DFT results

At the vdW-DF3-opt1 level, Ga2S3 (Cmc21) shows a volume per atom of 19.9 Å³ per atom. In experiments on Ga2S3 (Cc), the volume is 21.34 Å³/atom (294 K, diffraction).

At the r²SCAN level, orthorhombic calcium copper oxide (Ca₂CuO₃) (Immm) ([100] axis strained uniaxially by -1%) shows a DOS within ~0.2 eV of E_F of 0.115 states/eV per atom, an elastic strain energy of 0.705 meV atom⁻¹ and a uniaxial stress σ (positive in tension) of -1.856 GPa.

According to HSE, orthorhombic ordered Ga₀.₅Al₁.₅NBi (Cmm2) (cell parameters taken from GaAl₃N₂Sb₂) has a lowest zone-center optical phonon frequency (negative if imaginary) of -101.3 cm⁻¹.

At the PBEsol+D3(BJ) level, hexagonal calcium copper phosphide (CaCuP) (P6₃/mmc) (remark: doubtful: the average over energy may be far from the value at the Fermi level itself, and can even change the other way) shows a DOS within ~0.2 eV of E_F of 0.157 states/eV per atom.

At the WC level, CsBeAs (P4/nmm) (remark: without LO-TO splitting) shows a top zone-centre optical mode of 492 cm⁻¹.

At the mBEEF level, O₂Ti-II shows a computed band-gap energy of 3.10 eV. In experiments on O2Ti (Pbcn), the band gap is 3.18 eV (powder, nanostructure, valence-loss EELS and UV-VIS diffuse reflectance).

At the r²SCAN level, YVO4 (P4/nbm) shows a volume per atom of 11.7 Å³ per atom. In the lab, YVO4 (I41/amd) shows a volume of 13.28 Å³/atom (diffraction).

According to HSE06+BSE, α-quartz O₂Si has an E_b (lowest direct exciton) of 1.247 eV and a n(589 nm) with excitonic effects of 1.560. In experiments on it, the exciton binding energy is 0.6 eV (α-quartz, single crystal, approximate, absorption edge minus first exciton peak) and the refractive index is 1.5418 (quartz, at 656.3 nm, 293 K).